Calculated properties

| compound | space group | case | theory | remark | result | observed |
|---|---|---|---|---|---|---|
| LaOBr (lanthanum oxide bromide) | P4/nmm | - | r2SCAN+rVV10 | - | atomisation energy per atom 6.19 eV per atom | - |
| diaspore (aluminium oxide hydroxide) | - | - | B3LYP | - | lattice parameter a 9.478 Å; cell length b 2.861 Å; cell length c 4.454 Å | a = 9.425 Å (Pbnm b is Pnma a, on the paper's own axes) |
| MnSO4 (manganous sulfate) | Cmcm | - | r2SCAN+D4 | - | lattice parameter a 5.284 Å; cell length b 8.012 Å; cell length c 6.731 Å | a = 5.267, b = 8.046, c = 6.848 Å (diffraction, on the paper's own axes) |
| H3PO4 (orthophosphoric acid) | P21/c | - | DFT-PBE | - | lattice parameter a 6.002 Å; cell length b 4.835 Å; cell length c 12.738 Å; lattice angle β 96.72 ° | - |
| Bi2CdS4 | C2/m | - | r2SCAN+D4 | - | lattice parameter a 13.056 Å; cell length b 3.978 Å; cell length c 14.739 Å; lattice angle β 116.18 ° | a = 13.12, b = 3.986, c = 14.623 Å (single crystal, 296.2 K, single-crystal X-ray diffraction, on the paper's own axes) |
| NH6AsO4 | I-42d | - | DFT (LDA) | - | E_f -1.16 eV per atom | formation enthalpy -1064.1 kJ/mol (single crystal, 298.15 K) |
| K3Ta2AsS11 | Cc | - | r2SCAN+rVV10 | - | atomisation energy per atom 4.30 eV per atom | - |
| K2Mg(CO3)2 | R-3m | - | DFT (LDA) | - | bulk modulus 74 GPa | bulk modulus 57 GPa (single crystal, synchrotron single-crystal XRD in a diamond-anvil cell) |
| Rb2CO3 (dirubidium carbonate) | P21/c | - | BEEF-vdW | - | E_f -1.78 eV per atom | formation enthalpy -1128 kJ/mol (298 K) |
| orthorhombic osmium diboride | - | - | SCAN | - | lattice parameter a 2.863 Å; cell length b 4.660 Å; cell length c 4.062 Å | a = 4.673, b = 2.87, c = 4.079 Å (orthorhombic OsB2 type, single crystal, 100 K, Pmmn setting, single-crystal XRD, on the paper's own axes) |
| CaTaO2N | Pmc21 | on the r2SCAN structure | DFT-HSE06 | - | calculated minimum direct band gap 2.74 eV | CaTaO2N (alloy, Pnma): band gap 2.44 eV |
| Ruddlesden–Popper Sr3Ti2O7 | I4/mmm | - | MS2 | - | E_f -3.22 eV per atom | - |
| MgCr2O4 (magnesium chromite) | Cmcm | - | PBE+D3 | - | elastic stiffness constant C33 370 GPa; elastic stiffness constant C44 120 GPa; elastic stiffness constant C66 121 GPa | - |
| Ni3P (trinickel phosphide) | I-4 | - | B3LYP | - | site-resolved spin magnetic moment of Ni 0.00 μ_B | - |
| C15 LaPt2 | - | - | PET-MAD (a learned potential that was trained on r2SCAN), at its own relaxed structure and not DFT's | - | E_f -1.13 eV per atom | - |
| A15 Nb3Pb | Pm-3n | - | rev-vdW-DF2 | - | cell volume per atom 19.0 Å^3/atom | volume 18.30 Å³/atom (diffraction) |
| C40 VSi2 | P6422 | - | PBE+D3 | - | cell volume per atom 12.2 Å^3/atom | volume 12.82 Å³/atom (diffraction) |
| GdAgGe | P-62m | - | BEEF-vdW | - | longitudinal sound speed cl 3.93 km s⁻¹; shear-wave speed 2.28 km s⁻¹; Debye temp. 268 K | - |
| K2Sn2S5 | C2/c | - | r2SCAN+D4 | - | cell volume per atom 26.3 Å^3/atom | - |
| ZrSi2 | Cmcm | - | vdW-DF2 | - | shear modulus of a randomly oriented polycrystal 75.8 GPa; E_iso 182 GPa; Poisson coefficient ν in the isotropic approximation 0.202; elastic stiffness constant C11 193 GPa; elastic stiffness constant C12 58.3 GPa; elastic stiffness constant C13 59.7 GPa | Young's modulus 234.8 GPa (ceramic, 293 K, hot pressed, grain size 20-30 um), Poisson's ratio 0.22 |
| MgGa2S4 (magnesium gallium sulfide) | C2/c | r2SCAN-optimized structure | r2SCAN with independent particles and G0W0's gap, at long wavelengths | - | optical index n 2.21; birefringence magnitude 0.0508 | - |
| CsOH | Cmc21 | - | BEEF-vdW, with its ensemble's spread | - | E_f -1.31 eV per atom | CsOH (Cmcm): formation enthalpy -416.2 kJ/mol (298.15 K) |
| α-quartz-type gallium(III) arsenate | - | - | DFT-HSE06 | - | shear modulus of a randomly oriented polycrystal 24.2 GPa; E_iso 58.8 GPa; Poisson coefficient ν in the isotropic approximation 0.217; elastic stiffness constant C11 54.7 GPa; elastic stiffness constant C12 18.3 GPa; elastic stiffness constant C13 21.7 GPa | C11 59.3 GPa (by Brillouin spectroscopy, on a single crystal), C12 21.1 GPa (single crystal, Brillouin spectroscopy) |
| AlB2-type manganese diboride | - | - | DFT-HSE06 | in its own antiferromagnetic order | magnetization M 0.00 μB/atom | saturation moment per atom 0.0833 μB (AlB2 type, bulk magnetic measurements) |